First-principles data

Compound	Symmetry	System	Method	Result	measured
Hf2 S3 Se1	P3m1	+3% (0001) biaxial strain	DFT (PBE)	electron band mass 0.69 m_0	-
Nb1 S3 Te1 W1	P3m1	-0.8% (0001) biaxial strain	rev-vdW-DF2	theoretical band gap 0.00 eV	-
SnSSe	Cm	+2% biaxial strain in the (001) plane	PET-OMat-S+D3(BJ) (machine-learned potential)	V/N 24.8 A^3/atom	-
Mn2 Se1 Te1	R-3m	-	DFT-LDA	theoretical band gap 0.00 eV	Mn2 Se1 Te1 (alloy, P63mc): band gap = 2.7 eV (film, UV-visible optical transmission)